DFT results

Task: estimate the AM05 result for GaIn10Ge [C2, No. 5].
Answer: formation energy 0.05 eV/atom

Q: What does GGA-PBEsol give for LiPd2Sn2 [P4/nmm]?
A: The formation energy is -0.38 eV/atom.

Q: What does BLYP give for WHfO4 [P4/mmm, No. 123]?
A: The formation energy is -2.57 eV/atom.

Measurements on InF3 (R-3c) find a formation enthalpy of -1189.9 kJ/mol (298 K).
Q: What does LDA+SOC give for indium(III) fluoride [Pm-3m, No. 221] (remark: doubtful: it includes the strain energy of another functional's geometry)?
A: The formation energy is -2.65 eV/atom.

Task: estimate the PBE+U result for Fe3Pb2Ag2O6 [C2/m, No. 12].
Answer: formation energy -0.93 eV/atom

Q: What does RPBE give for CuNaO [I4/mmm, No. 139] (remark: doubtful: it includes the strain energy of another functional's geometry)?
A: The formation energy is -0.96 eV/atom.

Task: estimate the rev-vdW-DF2 result for ReWS4 [P-6m2, No. 187].
Answer: formation energy -0.67 eV/atom

Task: estimate the optB88-vdW result for Ga2Cr3W3 [Pmm2, No. 25] (remark: doubtful: it includes the strain energy of another functional's geometry).
Answer: formation energy 0.09 eV/atom

Task: estimate the GGA-PBEsol result for Zn6SSe4Te [P3m1].
Answer: formation energy -0.62 eV/atom

Task: estimate the PBE+U result for MgFeCr4O8 [Imm2].
Answer: formation energy -2.40 eV/atom

Q: What does DFT-LDA give for Cu7Ni [C2/m, No. 12]?
A: The formation energy is 0.00 eV/atom.

Q: What does MACE-MPA-0 (machine-learned potential) give for Ti4WC5 [R-3m, No. 166]?
A: The formation energy is -0.72 eV/atom.

Task: estimate the GGA-PBE result for CuMgO2 [Pmn2_1, No. 31] (remark: doubtful).
Answer: formation energy -1.47 eV/atom

Q: What does GGA-PBEsol give for Pb2TaSc [Amm2, No. 38]?
A: The formation energy is 0.16 eV/atom.

Q: What does GGA-PBE give for Ni3Cr3B2 [P2_1, No. 4]?
A: The formation energy is -0.16 eV/atom.

Task: estimate the rSCAN result for Al5Ni [C2/m, No. 12] (remark: doubtful: it includes the strain energy of another functional's geometry).
Answer: formation energy -0.15 eV/atom

Task: estimate the r²SCAN result for NbCrC2 [R-3m, No. 166] (remark: doubtful: it includes the strain energy of another functional's geometry).
Answer: formation energy -0.30 eV/atom

Task: estimate the SCAN result for antiperovskite TlSc3C.
Answer: formation energy -0.88 eV/atom

Task: estimate the GGA-PBE result for AlGaIn2Se6 [R3, No. 146] (remark: doubtful: it includes the strain energy of another functional's geometry).
Answer: formation energy -0.51 eV/atom

In experiments on LuPO4 (I41/amd), the formation enthalpy is -1956 kJ/mol (powder, 298.15 K, oxide-melt solution calorimetry).
Q: What does MACE-MPA-0 (machine-learned potential) give for zircon-type lutetium orthophosphate [I4_1/amd, No. 141]?
A: The formation energy is -3.24 eV/atom.

Task: estimate the optB88-vdW result for AlScYN3 [P3m1, No. 156].
Answer: formation energy -1.73 eV/atom

Q: What does PET-MAD-S 1.6 (machine-learned potential) give for Ga2InSb2As [Cm, No. 8]?
A: The formation energy is -0.27 eV/atom.

When SiO2 (phase not stated) is measured, the formation enthalpy is -910.9 kJ/mol (298 K).
Q: What does GGA-PBE give for silicon dioxide [Ima2, No. 46]?
A: The formation energy is -2.80 eV/atom.

Q: What does GGA-PBE give for Hf5Nb [Pmm2] (remark: doubtful: it includes the strain energy of another functional's geometry)?
A: The formation energy is 0.09 eV/atom.